{"compound": "ScMn2AlC", "space_group": "No. 123", "system": "ferromagnetic order", "method": "DFT (LDA)", "magnetic moment per atom [Bohr magnetons per atom]": 0.42}
{"compound": "TiNbO4", "space_group": "No. 119", "system": "(001) plane strained biaxially by -0.8%", "method": "DFT-PBEsol", "magnetic moment per atom [Bohr magnetons per atom]": 0.10}
{"compound": "ordered MnSe0.5Te0.5", "space_group": "No. 187", "method": "revPBE", "magnetic moment per atom [Bohr magnetons per atom]": 0.00}
{"compound": "TiTaO4", "space_group": "No. 113", "system": "(001) plane strained biaxially by -1.5%", "method": "DFT-PBEsol", "magnetic moment per atom [Bohr magnetons per atom]": 0.15}
{"compound": "Cr2Cu9Sb3", "space_group": "No. 6", "method": "DFT-PBE", "magnetic moment per atom [Bohr magnetons per atom]": 0.00}
{"compound": "Fe2PtBC", "space_group": "No. 63", "method": "DFT-PBE", "magnetic moment per atom [Bohr magnetons per atom]": 0.49}
{"compound": "ferrous sulfide", "space_group": "No. 129", "method": "DFT-PBEsol", "remark": "not the ground state; doubtful: it relaxed to a cell whose proportions differ from the given one's by over 8%", "magnetic moment per atom [Bohr magnetons per atom]": 0.59}
{"compound": "double perovskite barium ferromolybdate", "method": "WC", "magnetic moment per atom [Bohr magnetons per atom]": 0.40, "measured": "saturation moment per atom = 0.372 μB (polycrystal, 10 K, SQUID magnetometry)"}